[r²SCAN] Zr2Ga(110) surface (I4/mcm): surface energy = 2.0 J/m²
[HSE06] Cd3GeO5 (P4/nmm): calculated band gap = 2.0 eV
[r²SCAN] BaMg2Pb2(103) surface (I4/mmm): work function = 3.5 eV
[HSE06] HgVO3 (P-1): calculated band gap = 2.7 eV
[r²SCAN] SrB4O7 (Pmn21): density = 4.01 g/cm³, cohesive energy = 6.69 eV/atom [lab value: density 4.01 g/cm³ (orthorhombic, single crystal)]
[r²SCAN] full-Heusler Ru2TaGa(110) surface: surface energy = 2.7 J/m²
[r²SCAN+rVV10] NiSn2 (Fm-3m): density = 8.27 g/cm³, cohesive energy = 4.11 eV/atom, states at Fermi level = 0.36 per eV per atom
[r²SCAN] IrPtGe (Pnma), (210) surface: work function = 5.0 eV
[r²SCAN] Ba3Re2Os4P6(001) surface (I4/mmm), alternative slab cut: surface energy = 1.0 J/m²
[r²SCAN] Lu3Y2Pt2In (I-42m): net magnetic moment = 0.1 μB per atom
[r²SCAN] Li5SiN3 (C2221): volume = 9 Å³ per atom
[PBE] H2N–Si–CH2–Si–H dimer under +2% strain: strain and crowding energy = 0.14 eV per dimer, ionisation energy = 3.92 eV
[VASP (PBEsol with hybrid band edges)] CuInSe2 with Li impurities at 10^15.7 cm⁻³, obtained under growth conditions of T = 680 °C, anion share 1 and Cu share 0.8: log10 of the holes per cm³ = 17.28, acceptor level = 0.0386 eV, log10 of the compensating charge per cm³ = 20.57, supersaturation = -1.16 eV
[r²SCAN] PuNiSi3 (I4mm): largest atomic moment = 4.92 μB, magnetisation = 0.78 T
[PBEsol interface line-up with HSE06 oxide band edges] WC/HfO2/SiO2 (t_HfO2 = 2.3 nm, t_SiO2 = 0.7 nm): effective work function = 4.17 eV
[r²SCAN] Sr3ScGaO6 (R-3c): net magnetic moment = 0.0 μB per atom
[r²SCAN] Na6Li14Si5O20 (P1): formation energy = -2.4 eV per atom
[GW (G0W0@r²SCAN)] Na3CaTaO5 (P-1): calculated band gap = 7.0 eV
[r²SCAN] β′-gadolinium molybdate, neutral missing O atom: change of the net moment by a vacancy = 0.00 μB
[r²SCAN] Ni2SbTe2 (P63mc): density = 7.68 g/cm³, energy above competing phases = 36 meV/atom, cohesive energy = 3.50 eV/atom, states at Fermi level = 0.47 per eV per atom
[r²SCAN] tetragonal sodium tetrathiophosphate (P-421c): volume = 21 Å³ per atom [lab value: volume 21.44 Å³/atom (300 K, diffraction)]
[r²SCAN] NaSrMgAg (P4/nmm): density = 3.24 g/cm³, energy above competing phases = 21 meV/atom, cohesive energy = 2.02 eV/atom, states at Fermi level = 0.56 per eV per atom
[r²SCAN+rVV10] RbHS (rubidium bisulfide) (P21/m): density = 2.56 g/cm³, energy above competing phases = 13 meV/atom, cohesive energy = 3.00 eV/atom
[r²SCAN+rVV10] demicheleite-(I) (BiSI) (Pnma): formation energy = -0.5 eV per atom [lab value: formation enthalpy -121.7 kJ/mol (powder, 298 K, EMF of concentration cells)]